DFT results

SevenNet-0 (machine-learned potential) run on Mn₂Co₃Si (Cmmm), (001) biaxial strain, ε = -3% finished: energy relative to the unstrained cell = 4.321 meV/atom, mean in-plane stress, positive in tension = -1.343 GPa
MS-B86bl run on beta-USi2 (P6/mmm), +3% biaxial strain in the (10-10) plane finished: volume = 18.0 Å³ per atom [experiment: unstrained USi2 (P6/mmm): volume 20.08 Å³/atom (diffraction)]
HSE06+D3 run on ZrTiSe2S2 (P2/m), +0.75% biaxial strain in the (100) plane finished: volume = 23.0 Å³ per atom
rVV10 run on n-butane (C₄H₁₀), at a pressure of 3 GPa finished: mean electron effective mass = 1.80 electron masses